First-principles data

GAM gives ordered In1.5Ga0.5NAs (space group Cm, No. 8) (-0.5% (010) biaxial strain) a lowest optical phonon at the zone centre (negative if imaginary) of 53.21 cm⁻¹. mBEEF predicts that HfRhNiZn (space group I-4m2, No. 119) has a calculated band gap of 0.00 eV. HSE06 gives BiSb3Se4Te2 (space group R3m) (remark: doubtful: it includes the strain energy of another functional's geometry) a formation energy of -0.19 eV per atom. BEEF-vdW gives Sr2PtH4 (space group I4/mmm, No. 139) a mean electron effective mass of 0.41 electron masses. HISS gives PrYO2 (space group R-3m, No. 166) a calculated band gap of 0.00 eV. When TiAu2 (I4/mmm) is measured, the volume is 16.74 Å³/atom (diffraction). r2SCAN gives TiAu2 (space group I4/mmm) a volume of 16.9 Å³ per atom. r2SCAN predicts that ordered In0.25Al0.75P0.75Sb0.25 (space group R3m, No. 160) has a formation energy of -0.47 eV per atom. AM05 predicts that CsRbCaCl4 (space group I4mm, No. 107) (+2.4% (001) biaxial strain) has an energy relative to the unstrained cell of 4.313 meV/atom and a mean in-plane stress, positive in tension of 0.810 GPa. r²SCAN+rVV10 predicts that ordered Sr0.5Ca0.5Rh2Sn2 (space group Cmmm, No. 65) has a density of states within about 0.4 eV of the Fermi level of 0.412 states/eV per atom and an energy of mixing from SrRh2Sn2 and CaRh2Sn2 in the I4/mmm structure of 1.849 meV/atom. PBEsol gives NaAgN2O6 (space group R-3, No. 148) a transverse speed of sound in a polycrystal of 1.854 km/s and an elastic Debye temperature of 267.6 K. revTPSS gives Mg2HgN2 (space group I4/mmm, No. 139) a calculated band gap of 0.00 eV. r2SCAN predicts that Zr6Ni2ON (space group C2/m, No. 12) has a formation energy of -1.24 eV per atom. LDA predicts that Cs4H4TeS3 (space group Cm, No. 8) has a calculated smallest direct gap of 1.303 eV. r²SCAN+rVV10 gives HfVS2Se2 (space group C2/m, No. 12) a formation energy of -1.30 eV per atom. PET-OMat-S (machine-learned potential) gives MgIrGa (space group I4mm, No. 107) (+1% (001) biaxial strain) a lowest optical phonon at the zone centre (negative if imaginary) of 152.7 cm⁻¹. r2SCAN gives Ru3RhSn8 (space group P422, No. 89) (+1% (100) biaxial strain) (remark: without LO-TO splitting) a highest zone-center phonon frequency of 223 cm⁻¹. HSE06+BSE gives ordered Ga0.75Al0.25N (space group I-42m, No. 121) (uniaxial strain ε = -1.5% along [001]) a refractive index at 589 nm with excitons of 2.348. r2SCAN gives BaPdZn2Ga (space group Imm2, No. 44) (at a pressure of 2 GPa) a volume of 21.0 Å³ per atom. LDA predicts that Ge3Si2C (space group P3m1) has a formation energy of 0.36 eV per atom. PBEsol predicts that ordered In0.2Al0.8P (space group I-4, No. 82) has a static dielectric constant of 11.1. r2SCAN gives Zr2CO (space group R-3m, No. 166) (uniaxial strain ε = +1% along [0001]) a resistivity from phonons at 300 K (in the basal plane) of 13.19 μΩ cm, a resistivity from phonons at 300 K (along c) of 45.33 μΩ cm, an electron-phonon coupling constant λ of 0.476 and an electrons' mean free path at 300 K of 7.481 nm. r2SCAN predicts that Ca6S5Se (space group C2/m, No. 12) (at a pressure of 8 GPa) has a volume of 21.2 Å³ per atom. PBEsol gives SrInAlTe2Se2 (space group Pnc2) a mean electron effective mass of 0.22 electron masses. WC predicts that Ca3NbO4 (space group P2/c, No. 13) (remark: doubtful: a missing or small moment may come from starting with too little spin, or none) has a calculated band gap of 0.00 eV.